- TiZr2HfN4 in Cm: DFT-LDA density of states within about 0.4 eV of the Fermi energy 0.305 states/eV per atom
- WZrLi2O6 in R3, -4.5% biaxial strain in the (0001) plane, other dimensions held: DFT (PBE) hole effective mass (harmonic mean over directions) 1.849 m0, elastic strain energy 41.45 meV per atom, mean in-plane stress σ∥ (positive = tensile) -14.20 GPa
- NbTaNa2O6 in P4/m, +3% biaxial strain in the (001) plane: HSE06@PBE calculated bandgap energy 3.69 eV
- CO2 in P6222: GLLB-SC calculated bandgap energy 9.81 eV
- ScZnInO4 in R3m, +2% biaxial strain in the (0001) plane: MACE-MPA-0+D3(BJ) (machine-learned potential) volume per atom 13.1 A^3/atom
- SnFeRu2 in Fm-3m: DFT (PBEsol) stiffness matrix element C12 176.4 GPa, stiffness matrix element C44 117.6 GPa, max. atomic spin moment ms 3.106 Bohr magnetons, Poisson's ratio (Voigt–Reuss–Hill average) 0.312, longitudinal sound speed in the polycrystalline material 5.727 km/s, polycrystalline shear wave velocity 2.994 km/s; vs experimental value: ordered moment 3.16 μB (for Fe, 15 K, neutron powder diffraction)
- PbSbO3 in Fm-3m: r2SCAN meta-GGA (remark: doubtful: the gap is so narrow that the bands may be inverted) electron effective mass 0.23 m0
- Mo3ReS4Se4 in P3m1, at 4 GPa: r2SCAN meta-GGA density of states within about 0.4 eV of the Fermi energy 0.227 states/eV per atom, spin polarization near EF 4.02 %, max. atomic spin moment ms 0.102 Bohr magnetons
- B1 ErSb, -2% biaxial strain in the (111) plane: DFT-LDA density of states within about 0.2 eV of the Fermi energy 8.387 states/eV per atom, average band velocity magnitude at EF 0.428 10⁵ m/s, spin polarization near EF -94.49 %, max. atomic spin moment ms 2.518 Bohr magnetons; vs experimental value: unstrained ErSb (Fm-3m): ordered moment 7 μB (for Er)
- BiSbSe3, sheet: r²SCAN+D3(BJ) E_vac − E_VBM 5.85 eV
- As2Te2S in R3m: MACE-MPA-0+D3(BJ) (machine-learned potential) (remark: without LO-TO splitting) top zone-centre optical mode 239 cm⁻¹
- MnFeNi6 in P4/mmm, at 2.5 GPa: DFT (PBEsol) cell parameter a 3.483 Å, length of lattice vector c 13.97 Å, crystal density 9.070 g/cc, average nearest-neighbor distance 2.452 Å, minimum distance from Fe to its nearest neighbors 2.441 Å, maximum first-shell bond length around iron 2.464 Å
- Fe7Pt in Im-3m: MACE-MPA-0 (machine-learned potential) Hill shear modulus 80.35 GPa, VRH Young's modulus 213.6 GPa, stiffness matrix element C11 259.9 GPa, stiffness matrix element C12 182.7 GPa, stiffness matrix element C44 130.7 GPa, Poisson's ratio (Voigt–Reuss–Hill average) 0.329
- IrZrHfP in Pm: MACE-MPA-0 (machine-learned potential) E_form -1.09 eV/atom
- W2AlNi in Pmm2, at 8 GPa: LAK density of states at the Fermi level 0.923 states/eV per atom, average band velocity magnitude at EF 2.620 10⁵ m/s
- ZrSiS in P4/nmm, +1% biaxial strain in the (001) plane: DFT-LDA (remark: without LO-TO splitting) top zone-centre optical mode 348 cm⁻¹; vs experimental value: unstrained ZrSiS (tetragonal PbFCl-type, P4/nmm): highest zone-centre phonon 347 cm⁻¹ (single crystal, 300 K, Raman spectroscopy)
- Mg2AsI in R3m, +3% biaxial strain in the (0001) plane: HSE06@PBE calculated bandgap energy 1.42 eV
- Mg2CdZnTe4 in P3m1, P3m1 order with 30% unlike pairs: DFT-LDA E_form -0.59 eV/atom
- CoPtOSe in R3m, +1.5% uniaxial strain along [11-20]: DFT (PBE) cell parameter a 3.135 Å, length of lattice vector c 19.95 Å, crystal density 10.13 g/cc, average nearest-neighbor distance 2.073 Å, minimum distance from Co to its nearest neighbors 2.055 Å, maximum first-shell bond length around cobalt 2.249 Å
- GeSe2 in Ibam, on the lattice of SiSe2: PBE+D3 electron effective mass 0.47 m0
- BiCu2SbS4 in P21/m, -2.4% uniaxial strain along [010]: DFT (PBE) volume per atom 21.7 A^3/atom
- PtNiGeSi in Pmn21, +2% uniaxial strain along [010]: DFT (PBE) maximum first-shell bond length around nickel 3.140 Å, average lateral strain -0.791 %
- chalcopyrite InLiTe2 in I-42d, +1.5% biaxial strain in the (001) plane: HSE06 hybrid DFT calculated bandgap energy 2.10 eV; vs experimental value: unstrained InLiTe2 (tetragonal, I-42d): band gap 1.5 eV (direct)
- MgZnSn2O6 in R3, -1.5% biaxial strain in the (0001) plane: DFT (PBEsol) cell parameter a 5.210 Å, length of lattice vector c 14.27 Å, crystal density 6.282 g/cc, average nearest-neighbor distance 2.022 Å, minimum distance from Sn to its nearest neighbors 2.021 Å, maximum first-shell bond length around tin 2.138 Å
- In2AuSb2 in Aea2: r2SCAN meta-GGA calculated bandgap energy 0.00 eV
- CoRu in R-3m: DFT (PBE) (remark: not the ground state; doubtful) net spin moment 0.51 μB/atom
- GaInSeS in P3m1, at 4 GPa: HSE06 hybrid DFT calculated lowest direct band-gap energy E_dir 1.680 eV
- BaSr3 in Fm-3m: MACE-MPA-0 (machine-learned potential) volume per atom 56.2 A^3/atom
- AlInO3 in R3c: DFT (PBE) electron effective mass 0.29 m0
- InGaAl2N4 in I-4, at 5 GPa: DFT (PBEsol) (remark: without LO-TO splitting) top zone-centre optical mode 732 cm⁻¹
- Al3GaIn2N6 in P31m, P31m order with 33% unlike pairs: r2SCAN meta-GGA (remark: doubtful: it includes the strain energy of another functional's geometry) relative energy vs. the P31m ordering with 67% heteroatomic pairs 13.49 meV per atom
- FeTiSr2O6 in P4/mmm: PET-OMat-S (machine-learned potential) stiffness matrix element C44 98.37 GPa, Poisson's ratio (Voigt–Reuss–Hill average) 0.225, longitudinal sound speed in the polycrystalline material 7.176 km/s, polycrystalline shear wave velocity 4.276 km/s, Debye temperature derived from elastic moduli 613.6 K